With PBE+D3, we obtain for B1 SrS a mean electron mass of 0.42 electron masses. With WC, we obtain for rhombohedral KNbO3 (R3m) (pressure: 6 GPa) a mean electron mass of 0.52 electron masses. With r2SCAN+D3(BJ), we obtain for brucite (MgH2O2) a mean electron mass of 0.45 electron masses. With DFT-PBE, we obtain for InAl2As2Sb (I-4m2) (at the lattice parameters of InAl2P2Sb) a mean electron mass of 0.10 electron masses. With DFT (r2SCAN), we obtain for Tl2NaRhF6 (Fm-3m) a mean electron mass of 1.06 electron masses. With DFT (LDA), we obtain for AlB2N3 (I-4m2) (+0.5% biaxial strain in the (100) plane) a mean electron mass of 0.43 electron masses. With AM05, we obtain for zinc blende BeTe a mean electron mass of 0.35 electron masses. Calculations on ScAlN2 (R3m) with DFT-PBE yield a mean electron mass of 1.77 electron masses. With DFT-PBE, we obtain for Y2InN3 (P-3m1) (at the lattice parameters of Sc2InN3) a mean electron mass of 0.39 electron masses. With DFT-PBEsol, we obtain for NaNbN2 (R-3m) a mean electron mass of 0.60 electron masses. With DFT (r2SCAN), we obtain for B3N2P (I-4m2) a mean electron mass of 0.43 electron masses. Calculations on hexagonal Li3Sb (P6_3/mmc) with DFT-PBE yield a mean electron mass of 0.28 electron masses. Calculations on CaCN2 (R-3m) with GLLB-SC yield a mean electron mass of 0.61 electron masses. Calculations on Al3PAs2 (P3m1) (biaxially strained by +2% in the (10-10) plane) with DFT-PBEsol yield a mean electron mass of 0.33 electron masses. With DFT (r2SCAN), we obtain for TlBiS2 (R-3m) a mean electron mass of 0.19 electron masses. With DFT (r2SCAN), we obtain for rock-salt NaBr (Fm-3m) (at 6 GPa) a mean electron mass of 0.30 electron masses. Calculations on zinc blende BN (biaxially strained by -2% in the (001) plane) with BLYP yield a mean electron mass of 0.40 electron masses. With DFT-PBEsol, we obtain for zinc blende ZnTe (biaxially strained by -0.5% in the (110) plane) a mean electron mass of 0.09 electron masses. Measurements on unstrained ZnTe (F-43m) find an electron mass of 0.13 m_e. With DFT-PBE, we obtain for CdMg2N2 (P-3m1) a mean electron mass of 0.10 electron masses. Calculations on O3-NaRhO2 (biaxially strained by -1.5% in the (0001) plane) with revPBE yield a mean electron mass of 0.86 electron masses. Calculations on antifluorite Na2S (Fm-3m) (pressure: 4 GPa) with DFT-PBE yield a mean electron mass of 0.29 electron masses. With DFT (r2SCAN), we obtain for zinc blende CdTe a mean electron mass of 0.09 electron masses. As measured, it has an electron mass of 0.096 m_e. With DFT-PBEsol, we obtain for AlB2P2As (I-4m2) (remark: doubtful) a mean electron mass of 0.38 electron masses. With DFT (LDA), we obtain for rock-salt SrO (Fm-3m) (+0.75% biaxial strain in the (001) plane) (remark: doubtful) a mean electron mass of 0.49 electron masses. When unstrained SrO (Fm-3m) is measured, the electron mass is 0.77 m_e (polaron, Hall mobility).